DFT results

- Rb₂CoO₃ in C2/m: r2SCAN+U volume 20 Å³/atom
- MnFe₂GeO₆ in R3: r2SCAN+U net moment 0.5 μB/atom
- BaSrI₃ in Cmc2₁: r2SCAN+rVV10 volume 42 Å³/atom
- La₄SbTe₇ in P4̄m2: r2SCAN meta-GGA net moment 0.0 μB/atom
- Ba₃Ti₂Tc₂O₁₁ in P2/m: r2SCAN+U net moment 0.0 μB/atom
- RaLu2O4 in Fd-3m: r2SCAN+rVV10 volume 17 Å³/atom
- Sc₃Mg₂ZrSi₄ in Cmcm: r2SCAN meta-GGA energy of formation -0.7 eV/atom
- NaBiO₂ in Cc: rev-vdW-DF2 volume 16 Å³/atom; vs lab value: NaBiO2 (C2/c): volume 15.60 Å³/atom (diffraction)
- BiCu₂F₇ in C2/c: r2SCAN meta-GGA calculated least direct gap 1.48 eV
- hessite (disilver telluride): r2SCAN+rVV10 density 8.07 g/cm³, cohesive energy 3.03 eV/atom; vs lab value: density 8.405 g/cm³ (hessite, III, monoclinic, 298 K, X-ray density), cohesive energy 2.82 eV per atom (heats of formation)
- NbVO₄ in I4₁md: r2SCAN meta-GGA largest atomic moment 1.47 μB, magnetisation 0.35 T, lead of parallel spins over the best other order 9 meV per magnetic atom
- xenotime-type lutetium orthoarsenate: r2SCAN meta-GGA shear modulus 68 GPa, Young's modulus 177 GPa
- thallium indium sulfide in R3̄m: rev-vdW-DF2 energy of formation -0.6 eV/atom
- BaGdSb in I4/mmm: r2SCAN meta-GGA volume 37 Å³/atom
- U₅O₁₃ in Pbcm: r2SCAN+U calculated band gap 1.4 eV
- ZrTeO4F2 in P1: r2SCAN meta-GGA density 4.67 g/cm³, cohesive energy 4.99 eV/atom